Relaxed structures from a DFT study of InGaZnO4 (R3m) with La on 6.25% of the In sites (7.7×10²⁰ cm⁻³); crystal with Ga and Zn in separate layers, periodic array of neutral dopants, at the undoped r2SCAN lattice

They can include metastable forms, forms that only their symmetry keeps from distorting, and reference structures, such as a clean host or a free molecule. Many lattices were held, and may come from another functional.

A doped cell (16 Ga, 15 In, 1 La, 64 O and 16 Zn atoms), relaxed in r2SCAN on the undoped crystal's lattice:
112
Lattice="-6.6213 3.8228 8.5883 6.6213 3.8228 8.5883 0 7.6456 -8.5883" pbc="T T T"
O 0.012 7.659 -6.111
O 0.016 3.803 -4.117
O -1.464 6.579 -4.136
O 1.681 6.686 -4.117
O 0.005 9.56 -4.119
O 3.311 9.555 -4.119
In 0.064 7.647 -3.02
O 0.021 5.722 -1.965
O 1.69 8.619 -1.97
O -1.491 8.696 -1.934
Zn 0.012 5.727 -0.003
Zn -1.624 8.619 0.019
Zn 1.665 8.604 0.002
Zn 4.956 8.604 0.002
O 0.011 1.918 0.542
O -3.311 7.646 0.505
O 3.311 7.632 0.542
O -1.642 4.77 0.555
O 1.665 4.773 0.551
O 0.014 7.638 0.555
O -4.966 10.528 0.555
O -1.655 10.528 0.555
O 1.684 10.529 0.578
O 4.937 10.529 0.578
Ga 0.011 1.918 2.516
O -1.637 2.871 2.477
O 1.661 2.87 2.506
Ga -1.647 4.778 2.522
Ga 1.659 4.776 2.518
O -3.311 5.735 2.483
O 0.006 5.731 2.497
O 3.311 5.728 2.506
Ga -3.311 7.646 2.502
Ga 0.004 7.638 2.522
Ga 3.311 7.633 2.516
O -4.966 8.601 2.483
O -1.656 8.601 2.483
O 1.661 8.584 2.477
O 4.96 8.584 2.477
Ga -4.962 10.52 2.522
Ga -1.659 10.52 2.522
Ga 1.63 10.498 2.529
Ga 4.991 10.498 2.529
O -3.311 11.476 2.497
O -0.012 11.482 2.477
O 3.311 11.468 2.722
O -3.311 2.132 4.453
O -4.975 4.803 4.471
O -1.647 4.803 4.471
O 1.654 4.78 4.469
O 4.968 4.78 4.469
O -3.311 7.646 4.459
O -0.016 7.626 4.471
O 3.311 7.64 4.469
O 1.464 10.402 4.453
O -1.681 10.508 4.471
O -0.005 13.382 4.469
In 1.66 2.87 5.532
In -3.311 5.743 5.543
In 3.311 5.728 5.532
In -4.958 8.597 5.543
In -1.663 8.597 5.543
La 3.311 11.468 5.529
In -1.622 2.922 5.569
In 0 5.734 5.553
In 1.625 8.545 5.569
In 4.997 8.545 5.569
In -3.311 11.469 5.553
In -0.064 11.47 5.569
O -3.311 3.848 6.623
O 0.032 3.844 6.619
O 3.311 3.823 6.592
O -4.961 6.693 6.602
O -1.66 6.693 6.602
O 1.653 6.652 6.619
O 4.968 6.652 6.619
O -0.021 9.545 6.623
O -3.311 9.552 6.602
O -1.69 12.441 6.619
O 3.311 9.367 6.654
O 1.491 12.519 6.654
Zn 3.311 3.823 8.54
Zn -3.311 3.837 8.585
Zn 0.007 3.83 8.59
Zn 6.614 3.83 8.59
Zn -4.96 6.693 8.568
Zn -1.661 6.693 8.568
Zn 1.653 6.68 8.59
Zn 4.969 6.68 8.59
Zn -0.012 9.55 8.585
Zn 3.311 9.521 8.607
Zn -3.311 9.551 8.568
Zn 1.624 12.442 8.607
O -3.311 5.745 9.14
O -0.011 5.741 9.13
O -1.665 8.596 9.14
O 1.642 8.593 9.143
O -0.014 11.461 9.143
O 3.311 5.701 9.166
Ga -3.311 5.739 11.106
Ga -0.011 5.741 11.105
Ga 3.311 5.764 11.117
O -1.661 6.693 11.094
O 1.637 6.694 11.065
Ga -1.659 8.599 11.106
Ga 1.647 8.601 11.11
O -0.006 9.553 11.085
Ga -0.004 11.461 11.11
In -1.66 6.693 14.12
In 0 9.557 14.141
In 1.622 6.745 14.157
O -0.032 7.667 15.207
